{"compound": "lithium pentaferrite (LiFe₅O₈)", "space_group": "R3m, No. 160", "system": "pH: 14", "method": "a Pourbaix diagram (r²SCAN+U, with tabulated energies of ions and oxides)", "driving force to decompose in water at pH 14 and 1.5 V [eV per atom]": 0.04, "share of its atoms other than O and H that dissolve or leave as gas at pH 14 and 1.5 V [%]": 17, "volume of the solids with oxygen that it turns into at pH 14 and 1.5 V, over its own": 0.9}